With DFT-PBEsol, we obtain for Co2Ni5 (space group Immm, orthorhombic) (-1% strain applied along the [100] axis) an atomic volume of 10.3 A^3/atom.

Calculations on ordered In0.5Al0.25Ga0.25Sb0.75As0.25 (space group Cm, monoclinic) with DFT-r2SCAN yield a reciprocal of the direction-averaged inverse hole effective mass of 0.079 m_e.

With GFN1-xTB (tight binding), we obtain for ordered W0.25Mo0.75S2 (space group P-6m2, hexagonal) (-0.75% strain applied along the [11-20] axis) (remark: doubtful: it relaxed to a cell whose proportions differ from the given one's by over 8%) a reciprocal of the direction-averaged inverse hole effective mass of 0.871 m_e, an E(ε) − E(0) of 0.480 meV atom⁻¹ and an axial stress under uniaxial loading (tensile positive) of -1.173 GPa.

With HSE06@PBE, we obtain for a nanosheet of MgP2S6Sn an ionization energy of 6.12 eV.

Calculations on monoclinic C5Nb6 (biaxial ε∥ = +2.4%, (001) plane) with SevenNet-l3i5 (machine-learned potential) yield an atomic volume of 12.8 A^3/atom. In the lab, unstrained C5Nb6 (C2/m) shows a volume of 12.00 Å³/atom (diffraction).

With WC, we obtain for β-MoSi2 (space group P6222) (remark: doubtful: the gap is so narrow that the bands may be crossed or inverted) a calculated bandgap of 0.05 eV.

With vdW-DF, we obtain for GeN4Si2 (space group P21/m, monoclinic) (+2% (001) biaxial strain, out-of-plane dimension fixed) a me* of 0.50 m_e.

Calculations on CoVAs2 (space group Pmn21) with MACE-MPA-0 (machine-learned potential) yield an atomic volume of 14.7 A^3/atom.

With SevenNet-0 (machine-learned potential), we obtain for CoCuSi2W8 (space group P422, tetragonal) a ΔHf of -0.09 eV atom⁻¹.

Calculations on tetragonal O3PbTi (space group P4mm, tetragonal) (biaxial ε∥ = -1.6%, (110) plane) with DFT (LDA) (remark: doubtful) yield a me* of 0.68 m_e.

With SCAN, we obtain for BiGe2O5Sc (space group P3m1, trigonal) an average DOS within approximately ±0.2 eV of the Fermi level of 0.218 states/eV per atom.

With DFT-r2SCAN, we obtain for ordered Cd0.5Zn0.5O (space group P3m1, trigonal) (biaxial ε∥ = +3%, (0001) plane) a relative change in the (0001) interplanar spacing of -3.268 %.